Calculated properties

DFT (PBEsol) predicts that GaAlNP in P3m1 has an a of 3.457 Å, a c-axis length of 5.808 Å, a ρ of 3.914 g/cc, an average nearest-neighbor distance of 2.057 Å, a d_min(P–first shell) of 2.238 Å and a maximum distance from P to its first-shell neighbors of 2.383 Å.

r2SCAN meta-GGA predicts that KCaCO₃F in P-6m2 (biaxially strained by +2% in the (0001) plane) has an a of 5.188 Å, a c-axis length of 4.429 Å, a ρ of 2.545 g/cc, an average nearest-neighbor distance of 1.771 Å, a d_min(K–first shell) of 2.793 Å and a maximum distance from K to its first-shell neighbors of 2.995 Å. In experiments on unstrained KCaCO3F (P-6m2), a = 5.101, c = 4.455 Å (295 K, diffraction).

PBE+D3(BJ) predicts that AsSb₃Se₃Te₃ in Cm (under 4 GPa) has an a of 14.11 Å, a b-axis length of 3.955 Å, a c-axis length of 9.164 Å, a ρ of 6.890 g/cc, an average nearest-neighbor distance of 2.703 Å and a d_min(As–first shell) of 2.566 Å.

DFT (PBEsol) gives PdNi2 in Immm an a of 2.605 Å, a b-axis length of 3.523 Å, a c-axis length of 7.776 Å, a ρ of 10.42 g/cc, an average nearest-neighbor distance of 2.513 Å and a d_min(Pd–first shell) of 2.544 Å.

r²SCAN+rVV10 gives GeSi₃C₄ in Pmm2 (under 1 GPa) an a of 2.594 Å, a b-axis length of 2.843 Å, a c-axis length of 12.10 Å, a ρ of 3.814 g/cc, an average nearest-neighbor distance of 1.867 Å and a d_min(C–first shell) of 1.554 Å.

r2SCAN meta-GGA gives BaPbZr₂O₆ in P4/mmm an a of 4.185 Å, a c-axis length of 8.364 Å, a ρ of 7.062 g/cc and an average nearest-neighbor distance of 2.260 Å.

DFT (PBE) predicts that WTiO₄ in Cmmm (-1.2% strain applied along the [001] axis) has an a of 6.709 Å, a b-axis length of 6.952 Å, a c-axis length of 2.840 Å, a ρ of 7.414 g/cc, an average nearest-neighbor distance of 1.991 Å and a d_min(O–first shell) of 1.972 Å.

DFT (PBE) gives Pt₅HgP in P4/mmm (biaxially strained by +3.6% in the (001) plane) an a of 4.113 Å, a c-axis length of 6.965 Å, a ρ of 17.01 g/cc, an average nearest-neighbor distance of 2.605 Å, a d_min(Pt–first shell) of 2.484 Å and a maximum distance from Pt to its first-shell neighbors of 2.931 Å.

r2SCAN meta-GGA gives YGa₂ in P6/mmm (-1.5% strain applied along the [0001] axis) (remark: doubtful: two programs disagree under PBEsol) an a of 4.179 Å, a d_min(Ga–first shell) of 2.413 Å and a maximum distance from Ga to its first-shell neighbors of 2.413 Å. When unstrained YGa2 (P6/mmm) is measured, a = 4.217, c = 4.111 Å (diffraction).

DFT (PBEsol) predicts that In₅PAs₂Sb₂ in Cm (biaxially strained by -1.2% in the (010) plane) has an a of 14.41 Å, a b-axis length of 4.440 Å, a c-axis length of 10.63 Å, a ρ of 5.606 g/cc, an average nearest-neighbor distance of 2.625 Å and a d_min(As–first shell) of 2.609 Å.

DFT (PBEsol) gives YbAu2In in Fm-3m (+0.75% biaxial strain in the (111) plane) an a of 6.848 Å, a ρ of 14.10 g/cc, an average nearest-neighbor distance of 2.933 Å, a d_min(Au–first shell) of 2.928 Å, a maximum distance from Au to its first-shell neighbors of 2.978 Å and a relative change in the (111) interplanar spacing of -0.607 %. Measurements on unstrained YbAu2In (Fm-3m) find a = 6.86 Å.

DFT (PBEsol) gives MnPtNi₂ in Pmm2 (biaxially strained by -2% in the (001) plane) an a of 2.646 Å, a b-axis length of 4.086 Å, a c-axis length of 4.447 Å, a ρ of 12.69 g/cc, an average nearest-neighbor distance of 2.519 Å and a d_min(Mn–first shell) of 2.518 Å.